Computed values

- MgZnO$_2$ (space group Pmm2), Pmm2 site ordering: r2SCAN meta-GGA E$_{form}$ -2.28 eV per atom
- MoSeTe (space group Pm): DFT-LDA (remark: doubtful: it includes the strain energy of another functional's geometry) E$_{form}$ -0.43 eV per atom
- WMoSe$_2$Te$_2$ (space group P2$_1$/m): r2SCAN+rVV10 (remark: doubtful: it includes the strain energy of another functional's geometry) E$_{form}$ -0.36 eV per atom
- lanthanum orthotantalate (LaTaO$_4$) (space group P$\bar{4}$m2): r2SCAN meta-GGA (remark: doubtful: it includes the strain energy of another functional's geometry) E$_{form}$ -3.20 eV per atom
- Ni5Ge2Al3 (space group P4/mmm): DFT (PBEsol) (remark: doubtful: it includes the strain energy of another functional's geometry) E$_{form}$ -0.45 eV per atom
- CoPt$_2$NiSi$_4$ (space group Pm): revPBE (remark: doubtful: it includes the strain energy of another functional's geometry) E$_{form}$ -0.56 eV per atom
- BaNi$_9$Si$_4$ (space group I4/mcm): DFT (PBE) E$_{form}$ -0.46 eV per atom
- SnCdO2 (space group Amm2): PBE+D3(BJ) E$_{form}$ -1.14 eV per atom
- BaZn$_2$PAs (space group P3m1): DFT (PBEsol) E$_{form}$ -0.65 eV per atom
- BeY2As2Te (space group P-6m2): SevenNet-l3i5 (machine-learned potential) E$_{form}$ -0.86 eV per atom
- dichromium tritelluride (Cr$_2$Te$_3$) (space group R$\bar{3}$): PET-OMat-S (machine-learned potential) E$_{form}$ -0.21 eV per atom
- In5Al2P4As3 (space group R3m): DFT (PBE) E$_{form}$ -0.29 eV per atom
- Sr$_3$P$_2$As$_4$Cl$_4$ (space group P3m1): r2SCAN+rVV10 (remark: doubtful: it includes the strain energy of another functional's geometry) E$_{form}$ -0.97 eV per atom
- Cd$_3$Mg$_2$S$_5$ (space group R3m): PET-OMat-S (machine-learned potential) E$_{form}$ -0.95 eV per atom
- strontium zirconium trioxide (SrZrO$_3$) (space group P4mm): DFT (PBE) E$_{form}$ -3.26 eV per atom [expt.: SrZrO3 (Pnma): formation enthalpy -1767.3 kJ/mol (298 K)]
- Pr$_3$GaC (space group Pm$\bar{3}$m): SevenNet-l3i5 (machine-learned potential) E$_{form}$ -0.24 eV per atom
- Pd$_3$AlPb$_2$I$_2$ (space group Imm2): r2SCAN+rVV10 (remark: doubtful: it includes the strain energy of another functional's geometry) E$_{form}$ -0.35 eV per atom
- Al$_3$SbP$_2$ (space group Cc): DFT (PBE) E$_{form}$ -0.44 eV per atom
- HfGe$_2$N$_4$ (space group R3m): PET-MAD-S 1.6 (machine-learned potential) E$_{form}$ -0.54 eV per atom
- SnZnSe$_2$ (space group P$\bar{6}$m2): r2SCAN+rVV10 E$_{form}$ -0.44 eV per atom
- ScAlGaN$_3$ (space group Cm): SevenNet-l3i5 (machine-learned potential) E$_{form}$ -1.14 eV per atom
- HfZrS4 (space group P-4m2): rev-vdW-DF2 (remark: doubtful: it includes the strain energy of another functional's geometry) E$_{form}$ -1.50 eV per atom
- tantalum(IV) carbide (TaC) (space group P6$_3$mc): DFT (PBEsol) E$_{form}$ -0.04 eV per atom [expt.: TaC (phase not stated): formation enthalpy -144.1 kJ/mol (single crystal, 298.15 K, extrapolated to x = 1 from TaC_x data, oxygen bomb calorimetry)]
- Pd$_2$Ga (space group P$\bar{6}$2m): DFT (PBE) (remark: doubtful: it includes the strain energy of another functional's geometry) E$_{form}$ -0.59 eV per atom [expt.: Pd2Ga (Pnma): formation enthalpy -193 kJ/mol (give or take 0.021, by high-temperature direct synthesis calorimetry)]
- ScInAl$_2$Se$_6$ (space group R3): DFT (PBEsol) E$_{form}$ -0.91 eV per atom
- MnTa$_2$W$_2$Cr (space group C2/m): DFT (PBE) E$_{form}$ -0.03 eV per atom
- Ca$_2$TiSnO$_6$ (space group P4/mmm): r2SCAN meta-GGA E$_{form}$ -2.88 eV per atom
- Fe2PAsSe6 (space group Cm): MACE-MPA-0 (machine-learned potential) (remark: doubtful: it includes the strain energy of another functional's geometry) E$_{form}$ -0.15 eV per atom
- Pb$_2$Bi$_2$Te$_5$ (space group Cm): r2SCAN+rVV10 (remark: doubtful: it includes the strain energy of another functional's geometry) E$_{form}$ -0.30 eV per atom [expt.: Pb2Bi2Te5 (P-3m1): formation enthalpy -225 kJ/mol]
- Ru2Ir (space group Immm): DFT (PBEsol) (remark: doubtful: it includes the strain energy of another functional's geometry) E$_{form}$ 0.02 eV per atom
- CdZn5S6 (space group P3m1): DFT (PBE) E$_{form}$ -0.80 eV per atom
- Ge2BiSbTe5 (space group R3m): r2SCAN+rVV10 E$_{form}$ -0.11 eV per atom